First-principles data

AgZnInTe3 (010) in Cm, monoclinic, 6.7 Å film | vdW-DF3-opt1 | E_vac − E_VBM: 5.30 eV
NiPSe3 in C2/m, sheet, 2 layers | HSE (remark: not the ground state) | E_vac − E_VBM: 5.73 eV
Ga5PAs2Sb2 in Cm, (010) surface, 4.1 Å film | GGA-PBEsol | E_vac − E_VBM: 5.13 eV
Ti2RhNiSb2 in R3m, (11-20) surface, 4.2 Å film | GGA-PBEsol | E_vac − E_VBM: 4.24 eV
Ba2CdAsBi (110) in Cmc2_1, orthorhombic, 18.3 Å film | HISS | E_vac − E_VBM: 2.90 eV
Cd2HgS2Se in Imm2, (010) surface, 6.3 Å film | rev-vdW-DF2 | E_vac − E_VBM: 5.64 eV
Ga2Al3AsSb4 (010) in Cm, monoclinic, 8.6 Å film | r2SCAN+D3(BJ)-ATM | E_vac − E_VBM: 5.07 eV
CsRbBi2S4 (100) in C2, monoclinic, 15.7 Å film | LDA | E_vac − E_VBM: 4.55 eV
Hf3Zr2S4Se6 in Cm, monoclinic, 2D sheet, 1 layer | LDA | E_vac − E_VBM: 5.90 eV
Na5InO4 (001) in Pmmn, orthorhombic, 10.9 Å film | r2SCAN+rVV10 | E_vac − E_VBM: 4.60 eV
PbMnBr4 in P2/m, monoclinic, 2D sheet, 3 layers | r2SCAN+rVV10 | E_vac − E_VBM: 6.73 eV
KLiCrO4 (100) in I-4, tetragonal, 11.0 Å film | HSE12s | E_vac − E_VBM: 6.96 eV
MgSnFeF6 (100) in C2, monoclinic, 5.3 Å film | HSE | E_vac − E_VBM: 6.03 eV
ZnTe (110) in F-43m, cubic, 17.1 Å film | LAK | E_vac − E_VBM: 5.35 eV; vs experiment: ionisation energy 5.76 eV ((110) face)
Mg2Zn3S4Se (100) in I-4m2, tetragonal, 3.9 Å film | r2SCAN+D3(BJ) | E_vac − E_VBM: 6.43 eV
SnGeBi2Se5 (010) in Cm, monoclinic, 11.6 Å film | LDA | E_vac − E_VBM: 4.93 eV
InGa3Se4 in P2/m, monoclinic, 2D sheet, 1 layer | LDA (remark: doubtful) | E_vac − E_VBM: 6.07 eV
Sc2InN3 (010) in Pmmn, orthorhombic, 4.5 Å film | HSEsol | E_vac − E_VBM: 4.35 eV
Pb4SSeTe2 in C2/m, (010) surface, 11.0 Å film | GGA-PBEsol | E_vac − E_VBM: 4.50 eV
Cs2ScCoBr6 (10-10) in P-3m1, trigonal, 13.1 Å film | GGA-PBEsol | E_vac − E_VBM: 3.30 eV
CsZnBr3 (001) in C2/m, monoclinic, 5.8 Å film | LDA | E_vac − E_VBM: 6.12 eV
KNaGe2As2 (11-20) in P3m1, trigonal, 3.8 Å film | TASK | E_vac − E_VBM: 3.06 eV
As2Se3, 2D sheet | PBEsol+D3(BJ) | E_vac − E_VBM: 5.09 eV
FeSbSe (010) in P2_1/c, monoclinic, 6.0 Å film | r2SCAN+rVV10 | E_vac − E_VBM: 4.97 eV
KAt (110) in Fm-3m, cubic, 12.7 Å film | r2SCAN+D3(BJ)-ATM | E_vac − E_VBM: 5.27 eV
Ag2TeI6 in P-31m, trigonal, 2D sheet, 1 layer | PBEsol+D3(BJ) | E_vac − E_VBM: 5.82 eV
Sr2HfTe4 (010) in Pbam, orthorhombic, 19.7 Å film | r²SCAN | E_vac − E_VBM: 4.55 eV
Fr2NbSeBr5 in I4mm, (100) surface, 3.8 Å film | HSE12 | E_vac − E_VBM: 6.82 eV
Sc2Zn2O5 (10-10) in P-3m1, trigonal, 11.0 Å film | HSE | E_vac − E_VBM: 6.56 eV
KLiO in Cmce, (001) surface, 6.4 Å film | r2SCAN+D3(BJ)-ATM | E_vac − E_VBM: 3.98 eV
GeSi5 (001) in P2/c, monoclinic, 12.3 Å film, hydrogen-capped | mTASK (remark: doubtful: the cells may differ in a second way, such as a distortion that only some of them made, so their differences needn't come from the stated change) | E_vac − E_VBM: 5.16 eV
brookite TiO2 in Pbca, (010) surface, 9.2 Å film | BLYP | E_vac − E_VBM: 7.59 eV; vs experiment: TiO2 (phase not stated): ionisation energy 7.3 eV